| crystal | symmetry | system | theory | remark | result | expt. |
|---|---|---|---|---|---|---|
| NbMoS$_4$ | P$\bar{6}$m2, No. 187 | +0.5% uniaxial strain parallel to [11$\bar{2}$0] | PBE+D3(BJ) | - | mean atomic volume 18 A^3/atom | - |
| cinnabar (HgS) | - | -2.25% isotropic strain within the (10$\bar{1}$0) plane | PBEsol+D3(BJ) | - | mean atomic volume 20 A^3/atom | unstrained HgS (P3221): volume 23.55 Å³/atom (diffraction) |
| CdMg$_2$ZnO$_4$ | Pm, No. 6 | - | DFT (PBEsol) | - | shortest O–neighbor distance in the first coordination shell 1.929 angstrom; d$_{max}$ from O to its first coordination shell 2.213 angstrom | - |
| TaNbN2 | P-6m2 | +1% biaxial strain in the (0001) plane | DFT (PBE) | - | mean atomic volume 11 A^3/atom | - |
| AgO2 | Cmcm | on the lattice of CuO2 | DFT-LDA | - | DOS near E$_F$ (about ±0.2 eV) 0.556 states/eV per atom | - |
| Sr$_2$AlTaO$_6$ | P4/mmm, No. 123 | +0.5% uniaxial strain parallel to [100] | PET-MAD-S 1.6 (machine-learned potential) | - | mean atomic volume 12 A^3/atom | - |
| hexagonal LiO | P6$_3$/mmc, No. 194 | -1.5% isotropic strain within the (0001) plane | DFT (PBEsol) | doubtful | hole effective mass m$_h$* harmonically averaged over directions 2.971 m₀ | - |
| Eu3Ni6Au2 | Im-3m | - | PBE+U | - | lattice parameter along the a axis 9.210 angstrom | - |
| NaLiTe2 | P63/mmc | - | r2SCAN meta-GGA | - | mean atomic volume 29 A^3/atom | - |
| WPtTe$_4$ | P$\bar{3}$m1, No. 164 | - | DFT (PBEsol) | - | mean atomic volume 25 A^3/atom | - |
| TaMo | R$\bar{3}$m, No. 166 | +1.5% isotropic strain within the (0001) plane | EAM (force field) | - | mean atomic volume 17 A^3/atom | - |
| CdMn$_3$S$_4$ | P$\bar{3}$m1, No. 164 | under 1.5 GPa pressure | DFT (PBE) | - | lattice parameter along the a axis 3.636 angstrom; c-axis length 12.19 angstrom; crystallographic density D$_x$ 4.823 g/cm³; mean distance to the closest neighbouring atom 2.575 angstrom | - |
| MnFe | P4/mmm, No. 123 | -3% isotropic strain within the (100) plane | PET-OMat-S (machine-learned potential) | - | total energy per atom referenced to zero strain 21.74 meV/atom; average in-plane stress (tensile positive) -10.05 GPa | - |
| Pb$_2$SnS$_2$Se | Imm2, No. 44 | +3% isotropic strain within the (001) plane | MACE-MPA-0 (machine-learned potential) | - | total energy per atom referenced to zero strain 11.77 meV/atom; average in-plane stress (tensile positive) 2.216 GPa | - |
| L12 PtNi3 | Pm-3m | - | DFT (PBEsol) | - | Debye temperature from elastic wave velocities 408.0 K | - |
| Ti7NiSi8 | Cm | at 12 GPa | PET-OMat-S (machine-learned potential) | - | mean atomic volume 14 A^3/atom | - |
| LuTiNi$_{11}$ | Imm2, No. 44 | - | DFT (PBE) | - | largest local magnetic moment (spin contribution) 0.200 μ_B | - |
| GeS | - | atomically thin sheet, uniaxial strain of +2.4% in the sheet plane, transverse to the shortest primitive vector, no Poisson relaxation | DFT (PBEsol) | without LO-TO splitting | highest optical phonon frequency at Γ 340 cm⁻¹ | - |
| InBAsSb | R3m | - | PET-OMat-S (machine-learned potential) | without LO-TO splitting | highest optical phonon frequency at Γ 656 cm⁻¹ | - |
| Y$_3$CeO$_4$ | Amm2, No. 38 | under 15 GPa pressure | SevenNet-l3i5 (machine-learned potential) | - | mean atomic volume 17 A^3/atom | - |
| MnSnTa$_2$O$_8$ | C2/m, No. 12 | - | PET-OMat-S (machine-learned potential) | - | minimum optical phonon frequency ω$_{min}$ at the Γ point (imaginary modes negative) 84.45 cm⁻¹ | - |
| alpha-Zr | P6$_3$/mmc, No. 194 | uniaxial ε_[0001] = +1%, ε$_⊥$ = 0 | DFT (PBE) | - | minimum optical phonon frequency ω$_{min}$ at the Γ point (imaginary modes negative) 75.72 cm⁻¹ | - |
| Cu2Al2Se3Te | C2 | +1.6% uniaxial strain along [100], other dimensions held | DFT (PBEsol) | - | calculated E$_{gap}$ 0.8 eV | - |
| NbSiC$_2$ | P$\bar{4}$m2, No. 115 | - | DFT-LDA | - | DOS near E$_F$ (about ±0.2 eV) 0.645 states/eV per atom; Fermi-surface average of v$_F$ 3.409 10⁵ m/s | - |